r²SCAN predicts that CsCaCuC4 in I-4m2 has a crystal density of 2.74 g/cm3, a signed distance to the hull of all other phases (positive above) of 406 meV per atom and a cohesive energy per atom of 5.03 eV per atom. r2SCAN+D4 predicts that AuI (gold monoiodide) in P4_2/ncm, #138 has a total magnetic moment per atom of 0.0 μ_B/atom. G0W0 from r2SCAN predicts that Mg2GeO4 (magnesium orthogermanate) in Fd-3m, #227 (start: r²SCAN) has a smallest vertical quasi-particle gap at the G₀W₀ level with an r²SCAN reference of 6.58 eV and an energy of the minimum direct gap above Eg in r²SCAN-based G₀W₀ of 0.00 eV. Experiment gives Mg2GeO4 (spinel, Fd-3m) an optical gap of 5.1 eV (film, spectroscopic ellipsometry). r²SCAN predicts that LiCaN in P4_2/mmc, #131 has a formation energy from the elements of -0.8 eV per atom. In the lab, LiCaN (Pnma) shows a formation enthalpy of -217 kJ/mol, or -0.749 eV/atom (powder, high-temperature oxide melt drop solution calorimetry). r2SCAN+rVV10 predicts that Zr3O5(SeO4) in P-3, #147 has a total magnetic moment per atom of 0.0 μ_B/atom. r²SCAN gives Cr5TeI8 in C2/m an atomic volume of 34 Å³/atom. PBE predicts that CsBiF6 in R-3m has a crystal density of 4.35 g/cm3, a signed distance to the hull of all other phases (positive above) of -225 meV per atom and a cohesive energy per atom of 3.51 eV per atom. r2SCAN+rVV10 with independent particles and HSE06's gap, where absorption reaches 1 per μm gives PtBr4 (platinum tetrabromide) in I4_1/a, #88 (gap: HSE06, wavelength: 589, thickness: 500) a photon energy at which the absorption coefficient reaches 1 μm⁻¹ of 2.13 eV. r²SCAN predicts that LiBeVO4 in I-4, #82 has a total magnetic moment per atom of 0.0 μ_B/atom. r²SCAN gives Li2CaPb in Fm-3m, #225 a computed band gap of 0.0 eV. r²SCAN gives AgBS3 in P2_1/c, #14 an optical dielectric constant calculated with r2SCAN of 5.58. HSE06 predicts that Cs5Sc2Ga3S10 in C2/c, #15 has a total magnetic moment per atom of 0.0 μ_B/atom. PBE gives Na2TiS3 in C2/m, #12 a total magnetic moment per atom of 0.0 μ_B/atom. r2SCAN+rVV10 predicts that RbNaTe in P6_3/mmc, #194 has a formation energy from the elements of -1.2 eV per atom. r²SCAN gives Ru2NbIn in Fm-3m a G of 112 GPa and a Young's modulus E of 289 GPa. r2SCAN+rVV10 gives Li2CuVS4 in P-42m, #111 a crystal density of 2.57 g/cm3, a signed distance to the hull of all other phases (positive above) of 43 meV per atom and a cohesive energy per atom of 4.11 eV per atom. r2SCAN+rVV10 predicts that K2Cd3Cl8 in R-3m, #166 has a formation energy from the elements of -1.7 eV per atom. r2SCAN+U gives MnAu2F8 in P2_1/c, #14 a formation energy from the elements of -1.7 eV per atom. PBE gives VSiSb in P4/nmm, #129 a total magnetic moment per atom of 0.0 μ_B/atom. r²SCAN gives zircon-type lutetium vanadate in I4_1/amd, #141 a formation energy from the elements of -3.3 eV per atom. r²SCAN predicts that Th6RuSi2 in I4/mcm, #140 has an atomic volume of 26 Å³/atom. r²SCAN gives Ca4MgSe3F4 in R-3m, #166 a total magnetic moment per atom of 0.0 μ_B/atom. r2SCAN+U predicts that Li2CoSiO4 (lithium cobalt orthosilicate) in P2_1, #4 has a crystal density of 3.32 g/cm3 and a signed distance to the hull of all other phases (positive above) of 15 meV per atom. PBE gives V2B3 in Cmcm a crystal density of 5.36 g/cm3, a signed distance to the hull of all other phases (positive above) of -3 meV per atom, a cohesive energy per atom of 6.71 eV per atom and a N(EF) of 0.41 per eV per atom.